rVV10 run on BN (boron nitride) (F-43m) finished: isotropic shear modulus = 374 GPa, isotropic Young's modulus = 834 GPa, isotropic Poisson's ratio = 0.114, elastic constant C11 = 770 GPa, elastic constant C12 = 156 GPa, elastic constant C13 = 156 GPa; vs measured: shear modulus 409 GPa (cubic, isotropic average), Young's modulus 850 GPa (cubic, ceramic, 298 K), Poisson's ratio 0.12 (cubic), C11 820 GPa (cubic, 298 K), C12 190 GPa (cubic, 298 K)
B3LYP run on Sr2Co2O5 (Ima2) finished: formation energy = -2.18 eV per atom
RPBE run on wurtzite-derived Zn2PN3 finished: formation energy = -0.20 eV per atom
B3LYP run on TlBiTe2 (thallium bismuth telluride) (R-3m), cell and ions relaxed in r2SCAN+rVV10 finished: calculated band gap = 1.08 eV
revPBE run on Y-123 (yttrium barium copper oxide) (remark: the same as without the splitting, since it is a metal in revPBE) finished: highest phonon at Γ with LO-TO splitting = 538 cm⁻¹
r2SCAN+D3 run on cubic Laves phase PrPt2 finished: formation energy = -1.11 eV per atom
r2SCAN, at 300 K with vibrations run on α-titanium aluminum carbide 312 finished: volume = 12.8 Å³ per atom
r2SCAN+rVV10 run on colquiriite-type LiSAF finished: cohesive energy = 5.30 eV per atom
SCAN run on MgIn2S4 (Imma) (remark: in the model cell's axes, which needn't be the real crystal's) finished: elastic constant C11 = 133 GPa, elastic constant C12 = 38.9 GPa, elastic constant C13 = 66.1 GPa, elastic constant C33 = 101 GPa, elastic constant C44 = 43.3 GPa, elastic constant C66 = 17.8 GPa
PBE0 run on AlAs (aluminum arsenide) finished: Debye temperature = 406 K; vs measured: Debye temperature 417 K (sphalerite)
B3LYP run on Li2In2SiS6 (Cc) finished: formation energy = -1.03 eV per atom
BLYP run on hexagonal holmium manganite (P6_3cm) (remark: 4f levels left out) finished: calculated band gap = 0.67 eV; vs measured: optical gap 1.35 eV (powder, absorption edge)
DFT-PBEsol run on HgSb4S8 (C2/c) finished: volume = 23.2 Å³ per atom; vs measured: volume 24.64 Å³/atom (diffraction)
optB88-vdW run on Na3Si17 (Fd-3m) finished: lattice constant a = 14.803 Å; vs measured: a = 14.712 Å (clathrate-II, 300 K, synchrotron powder XRD)
r2SCAN+rVV10 with independent particles and r2SCAN+rVV10's gap run on chalcopyrite zinc tin antimonide, cell and ions relaxed in r2SCAN+rVV10 finished: electronic permittivity = 17.7
r2SCAN0 run on mohite (dicopper tin trisulfide) finished: calculated least direct gap = 1.70 eV
DFT (LDA) run on AlB2-type titanium diboride finished: volume = 8.2 Å³ per atom; vs measured: volume 8.59 Å³/atom (diffraction)
PBE+D3 run on rock salt yttrium nitride finished: formation energy = -1.85 eV per atom; vs measured: formation enthalpy -71.5 kcal/mol (fcc, 298 K)
rev-vdW-DF2 run on rock-salt CoO (Fm-3m) (remark: without LO-TO splitting) finished: highest zone-center phonon = 372 cm⁻¹; vs measured: highest zone-centre phonon 336 cm⁻¹ (at room temperature, by infrared reflectivity, on a single crystal)
r2SCAN+rVV10 run on KEuPSe4 (P2_1/m) finished: calculated least direct gap = 0.16 eV; vs measured: optical gap 1.88 eV (at an unstated temperature)
r2SCAN+D4 run on perovskite potassium magnesium fluoride finished: volume = 12.6 Å³ per atom; vs measured: volume 12.70 Å³/atom (diffraction)
DFT-HSE06 run on orthorhombic antimony selenide (Pnma), cell and ions relaxed in r2SCAN+rVV10 finished: calculated band gap = 1.40 eV; vs measured: band gap 1.2 eV (orthorhombic, 0 K, approximate)
DFT-PBEsol run on NiO (Fm-3m) finished: isotropic shear modulus = 76.2 GPa, isotropic Young's modulus = 205 GPa, isotropic Poisson's ratio = 0.347, elastic constant C11 = 393 GPa, elastic constant C12 = 138 GPa, elastic constant C13 = 138 GPa; vs measured: shear modulus 90.8 GPa (at 298 K, from the elastic constants), Young's modulus 231.9 GPa (single crystal, 298 K), Poisson's ratio 0.28 (single crystal, 298 K), C11 271 GPa (298 K, ultrasonic), C12 125 GPa (298 K, ultrasonic)
rVV10 run on 2H-tungsten diselenide (P6_3/mmc) finished: volume = 21.5 Å³ per atom; vs measured: volume 20.26 Å³/atom (diffraction)
vdW-DF3-opt2 run on NbN (Fm-3m) finished: formation energy = -1.19 eV per atom; vs measured: NbN (phase not stated): formation enthalpy -237.7 kJ/mol, or -1.232 eV/atom (298 K)
LAK run on topaz-OH (Al2SiO4(OH)2) (Pnma) finished: isotropic shear modulus = 114 GPa, isotropic Young's modulus = 279 GPa, isotropic Poisson's ratio = 0.222, elastic constant C11 = 364 GPa, elastic constant C12 = 86.8 GPa, elastic constant C13 = 125 GPa
DFT (LDA) run on Mg4Nb2O9 (P-3c1) finished: electronic permittivity = 4.09
DFT-PBEsol run on RhGa3 (P4_2/mnm) finished: volume = 17.1 Å³ per atom; vs measured: RhGa3 (Cmc21): volume 15.56 Å³/atom (diffraction)
r2SCAN0 run on EuGe2-type strontium digermanide finished: volume = 25.1 Å³ per atom; vs measured: volume 25.11 Å³/atom (diffraction)
HSE06+D3 run on KOH (potassium hydroxide) (P2_1/c) finished: formation energy = -1.47 eV per atom; vs measured: KOH (monoclinic, P21/m): formation enthalpy -424.7 kJ/mol (298.15 K)
r2SCAN+D3 run on LiLuF4 (lithium lutetium fluoride) (I4_1/a) finished: formation energy = -4.03 eV per atom
r2SCAN+D3 run on CeSn3 (Pm-3m) finished: lattice constant a = 4.689 Å; vs measured: a = 4.71 Å (L1_2)